{"formula": "RuNiMgGa", "sg": "F-43m, #216", "xc": "PET-OMat-S (machine-learned potential)", "compression modulus [GPa]": 147}
{"formula": "Ag2CdSnSe4", "sg": "Pm, #6", "xc": "r²SCAN", "formation energy per atom [eV/atom]": -0.37, "expt.": "Ag2CdSnSe4 (orthorhombic, Cmc21): formation enthalpy -300.8 kJ/mol, or -0.3897 eV/atom (298 K, EMF)"}
{"formula": "LaAuS2", "sg": "C2/m, #12", "xc": "QSGW", "calculated lowest direct bandgap [eV]": 3.355}
{"formula": "MgCd2ZnS4", "sg": "P-42m, #111", "xc": "PBEsol", "conduction-band effective mass [m0]": 0.17}
{"formula": "Cd2SeTe", "sg": "P3m1", "xc": "rMS-RPBEl", "calculated energy gap [eV]": 0.49}
{"formula": "NbV3Au3", "sg": "P6mm, #183", "xc": "r²SCAN", "remark": "not the ground state; doubtful: two programs disagree under PBEsol", "mixing energy relative to Nb4Au3 and V4Au3 in the P6/mmm structure [meV atom⁻¹]": 57.45}
{"formula": "AlCoF6", "sg": "R-3, #148", "xc": "MACE-MPA-0 (machine-learned potential)", "modulus of rigidity (Hill average) [GPa]": 45.82, "polycrystalline Young's modulus (Hill) [GPa]": 102.6, "c11 [GPa]": 98.60, "c12 [GPa]": -0.31, "c13 [GPa]": 27.92, "c33 [GPa]": 102.0}
{"formula": "SrInO6I", "sg": "P312, #149", "xc": "r²SCAN", "volume [Å^3/atom]": 14.8}
{"formula": "HfNbC", "sg": "Pmn21, #31", "xc": "PBEsol+DMFT", "largest long-lived d-shell local moment in the paramagnetic state [μ_B]": 0.060, "instantaneous d-shell moment (maximum over sites) [μ_B]": 1.701, "quasiparticle mass enhancement": 1.064}
{"formula": "MgDyAlPb2", "sg": "P3m1", "xc": "N12", "density of states N(E) averaged over approximately EF ± 0.2 eV [states/eV per atom]": 1.571, "spin polarisation of the electronic states near the Fermi level [%]": -79.80, "highest spin moment of any atom [μ_B]": 4.314}
{"formula": "Fe2CrCSn", "sg": "P4/mmm, #123", "case": "uniaxially strained by +3% along [001]", "xc": "HSE06", "remark": "doubtful", "total energy per atom referenced to zero strain [meV atom⁻¹]": 3.630, "uniaxial stress (+ tensile, − compressive) [GPa]": 2.912}
{"formula": "In5PAs4", "sg": "I-4m2", "case": "+2.4% biaxial strain in the (001) plane", "xc": "HSE06", "calculated energy gap [eV]": 0.23}
{"formula": "ZrIrCoAl", "sg": "F-43m, #216", "xc": "PBEsol", "frequency of the lowest Γ-point optical mode (negative values denote imaginary frequencies) [cm^-1]": 164.1}
{"formula": "YAgO", "sg": "P4/nmm, #129", "xc": "HSE06", "calculated energy gap [eV]": 0.00}
{"formula": "indium vanadate", "sg": "Cmcm, #63", "xc": "BLYP", "remark": "without LO-TO splitting", "highest Γ-point phonon frequency [cm^-1]": 893, "expt.": "highest zone-centre phonon 918 cm⁻¹ (Raman)"}
{"formula": "PdNiSi4", "sg": "R-3m, #166", "xc": "PET-OMAD-S (machine-learned potential)", "modulus of rigidity (Hill average) [GPa]": 24.87, "polycrystalline Young's modulus (Hill) [GPa]": 70.32, "c11 [GPa]": 173.1, "c12 [GPa]": 101.8, "c13 [GPa]": 129.9, "c33 [GPa]": 156.3}
{"formula": "Al3P2Sb", "sg": "I-4m2", "case": "+1% biaxial strain in the (001) plane", "xc": "PBEsol", "volume [Å^3/atom]": 23.2}
{"formula": "V5RhAl2", "sg": "P-4m2, #115", "xc": "SOGGA", "remark": "doubtful: it includes the strain energy of another functional's geometry", "formation energy per atom [eV/atom]": -0.34}
{"formula": "TiIrRhIn", "sg": "I-4m2, #119", "case": "-0.5% biaxial strain parallel to (001)", "xc": "PBEsol", "volume [Å^3/atom]": 15.3}
{"formula": "AlB2AsPSb", "sg": "Cm, #8", "xc": "PET-OMat-S (machine-learned potential)", "modulus of rigidity (Hill average) [GPa]": 62.15, "polycrystalline Young's modulus (Hill) [GPa]": 152.6, "highest zone-center phonon frequency of the computed cell [cm^-1]": 680.8, "mixing energy relative to AlB2P2Sb and AlB2As2Sb in the P3m1 structure [meV atom⁻¹]": 0.718, "VRH Poisson's ratio": 0.227, "theoretical Vickers hardness (Hv, empirical model) [GPa]": 9.385}
{"formula": "Ca3FeCu2O6", "sg": "C2/m, #12", "xc": "PBEsol", "unit-cell edge length a [Å]": 8.292, "lattice parameter b [Å]": 5.415, "c [Å]": 6.282, "density ρ [g/cm^3]": 4.780, "average nearest-neighbor distance [Å]": 2.020, "cell angle beta (conventional cell) [deg]": 100.5}
{"formula": "double perovskite LiLa2NbO6", "case": "-1% biaxial strain parallel to (001)", "xc": "HSE06", "calculated lowest direct bandgap [eV]": 5.186}
{"formula": "Hf4AsSnN2", "sg": "P-6m2, #187", "case": "in the unit cell of Hf4AuSnN2", "xc": "PBEsol", "density of states N(E) averaged over approximately EF ± 0.2 eV [states/eV per atom]": 0.404}
{"formula": "B2 ZnMn", "xc": "PBEsol+DMFT", "calculated energy gap [eV]": 0.00}
{"formula": "BaSr2CaSe4", "sg": "Cmmm, #65", "xc": "TPSSh", "calculated lowest direct bandgap [eV]": 2.726}
{"formula": "MgSn2As2", "sg": "Cmc21, #36", "xc": "MACE-MPA-0 (machine-learned potential)", "remark": "without LO-TO splitting", "highest Γ-point phonon frequency [cm^-1]": 216}
{"formula": "SnPb5Si2", "sg": "I-4, #82", "xc": "HSE12s", "density of states N(E) averaged over approximately EF ± 0.4 eV [states/eV per atom]": 0.120}
{"formula": "ZnSc2GeO6", "sg": "P-3m1, #164", "xc": "r2SCAN+D3(BJ)", "frequency of the lowest Γ-point optical mode (negative values denote imaginary frequencies) [cm^-1]": 28.86}
{"formula": "Cu2SiS3", "sg": "Imm2, #44", "xc": "HISS", "volume [Å^3/atom]": 17.7}
{"formula": "BeHg2ZnS4", "sg": "P3m1, #156", "xc": "r²SCAN", "conduction-band effective mass [m0]": 0.13}
{"formula": "BaCu4Sb2", "sg": "Cmmm, #65", "xc": "MS-PBEl", "density of states N(E) averaged over approximately EF ± 0.2 eV [states/eV per atom]": 0.369}
{"formula": "MgCdSi2As4", "sg": "I-4, #82", "xc": "LDA", "volume [Å^3/atom]": 22.9}